Computed values

DFT-r2SCAN predicts that Ca8In2O11 in Cmcm has a calculated band-gap energy of 3.25 eV. DFT-HSE06 predicts that RbAc$_6$P$_5$Te$_2$ in P6$_3$/mmc has a calculated band-gap energy of 0.78 eV. r2SCAN+rVV10 predicts that CaLaSi2Te6 in R3 has a calculated band-gap energy of 0.00 eV. DFT-r2SCAN predicts that TiNi2Cu in P63/mmc has a calculated band-gap energy of 0.00 eV. r2SCAN+rVV10 gives tin selenide (Sn$_3$Se$_4$) in R$\bar{3}$m a calculated band-gap energy of 0.00 eV. DFT-r2SCAN gives La$_2$SbN in P2$_1$/m a calculated band-gap energy of 0.20 eV. DFT-HSE06 gives MgZnBe2Te4 in Pc a calculated band-gap energy of 2.89 eV. DFT-HSE06 gives scheelite-type yttrium orthovanadate in I4$_1$/a a calculated band-gap energy of 4.40 eV. Measurements on YVO4 (I41/amd) find a band gap of 3.7 eV (phosphor host, Eu activated). DFT-r2SCAN predicts that Sc2Ir3Bi in P4/nmm has a calculated band-gap energy of 0.00 eV. HSEsol predicts that Rb2UBr6 in P2_1/c has a calculated band-gap energy of 3.03 eV. DFT-r2SCAN gives RhAuBi2 in P-3m1 a calculated band-gap energy of 0.00 eV. r2SCAN+rVV10 gives NbXeF$_7$ in P2$_1$/c a calculated band-gap energy of 3.96 eV. DFT-r2SCAN predicts that KBa3Sr4Ir4Ta4O24 in P-3m1 has a calculated band-gap energy of 0.00 eV. DFT-HSE06 predicts that ilmenite-type magnesium metagermanate has a calculated band-gap energy of 5.94 eV. As measured, MgGeO3 (Pbca) has an optical gap of 5.68 eV (polycrystal, 295 K, diffuse reflectance). DFT-HSE06 gives KCu2PS4 in P3221 a calculated band-gap energy of 2.95 eV. DFT-HSE06 predicts that AlRuSi14N32 in P1 has a calculated band-gap energy of 0.90 eV. DFT-r2SCAN gives Cu$_2$Cd$_4$ZnInS$_8$ in P$\bar{4}$2m a calculated band-gap energy of 0.00 eV. r2SCANh predicts that Ag15BiAl16Se24S8 in P1 has a calculated band-gap energy of 1.46 eV. DFT-HSE06 predicts that barium indium arsenide (Ba$_2$In$_5$As$_5$) in Pnma has a calculated band-gap energy of 0.60 eV. DFT-HSE06 predicts that Zn$_2$Ni(BF$_4$)$_2$F$_6$ in R$\bar{3}$ has a calculated band-gap energy of 3.30 eV. r2SCAN+rVV10 predicts that MgSbTe2I in R-3m has a calculated band-gap energy of 0.97 eV. r2SCAN+rVV10 predicts that As4Se3 in Pnma has a calculated band-gap energy of 1.52 eV. DFT-r2SCAN gives lithium gold niobium oxide (Li$_{60}$AuNb$_{11}$O$_{60}$) in P2/m a calculated band-gap energy of 2.20 eV. r2SCAN+rVV10 gives Ag(BF4)F2 in P-1 a calculated band-gap energy of 0.67 eV. DFT-HSE06 gives Li$_{24}$Hf$_{12}$AsN$_{23}$ in R3 a calculated band-gap energy of 2.44 eV. DFT-HSE06 gives ThSiC$_2$ in Pbca a calculated band-gap energy of 1.18 eV. r2SCAN+U predicts that strontium magnesium vanadium oxide (SrMgVO$_5$) in P2$_1$2$_1$2$_1$ has a calculated band-gap energy of 1.72 eV. DFT-HSE06 predicts that potassium bismuth vanadium oxide (K$_{16}$BiV$_{15}$O$_{48}$) in Pm has a calculated band-gap energy of 3.95 eV. DFT-HSE06 predicts that ferroelectric orthorhombic hafnium oxide has a calculated band-gap energy of 6.08 eV. Experimentally, HfO2 (amorphous) has a band gap of 5.7 eV (electron energy loss spectroscopy). DFT-HSE06 predicts that EuAg7GaSn3Te4Se8 in P1 has a calculated band-gap energy of 0.78 eV. DFT-HSE06 gives FeSbO4 in P2/c a calculated band-gap energy of 3.78 eV. r2SCAN+rVV10 gives cesium thorium iodide (CsTh$_2$I$_5$) in P$\bar{1}$ a calculated band-gap energy of 0.34 eV.